Bi3SbSeTe5 in Cm, +1% biaxial strain in the (100) plane
functional: HSE06@PBE
theoretical smallest direct gap: 0.364 eV

WMoN<sub>2</sub> in P-3m1
functional: rSCAN
density of states within about 0.2 eV of the Fermi level: 0.422 states/eV per atom
mean Fermi velocity: 7.609 10⁵ m/s

Si5C4Ge in P3m1
functional: DFT-r2SCAN
theoretical band gap: 0.00 eV

PbGeO<sub>3</sub> in Cm
functional: DFT-PBEsol
remark: doubtful: the gap is so narrow that the bands may be crossed or inverted
theoretical band gap: 0.06 eV
lab value: PbGeO3 (phase not stated): optical gap 3.94 eV (powder, nanostructure, flower-like microstructures of nanorods 100-300 nm wide, optical absorption edge)

TaNbN<sub>2</sub> in P-6, +2% uniaxial strain along [0001]
functional: DFT-r2SCAN
density of states within about 0.4 eV of the Fermi level: 0.114 states/eV per atom

hcp Cd
functional: SevenNet-0 (machine-learned potential)
remark: without LO-TO splitting
highest zone-center phonon frequency: 84 cm⁻¹

ordered In$_{0.5}$Ga$_{0.5}$AlO$_{3}$ in #146, -0.75% (0001) biaxial strain
functional: DFT-PBEsol
theoretical smallest direct gap: 3.399 eV

V2H in C2/m
functional: DFT-PBEsol
shortest distance from V to its first shell of neighbours: 1.775 Å
longest distance from V to its first shell of neighbours: 1.775 Å

Ag<sub>2</sub>In in P6<sub>3</sub>/mmc
functional: revPBE
volume: 20.7 Å³ per atom

BaZnF4 in R-3m
functional: SevenNet-0 (machine-learned potential)
volume: 15.7 Å³ per atom
lab value: BaZnF4 (Cmc21): volume 14.85 Å³/atom (295 K, diffraction)

CoAgGa in P3m1, spins ferromagnetic
functional: DFT-PBE
density of states within about 0.4 eV of the Fermi level: 0.852 states/eV per atom
spin polarisation near the Fermi level: -51.37 %
largest spin moment on one atom: 1.235 μB

PbAl<sub>2</sub>HfO<sub>6</sub> in I-42m
functional: DFT-PBEsol
remark: doubtful
mean distance from the Hf site to its 4 nearest neighbours: 2.110 Å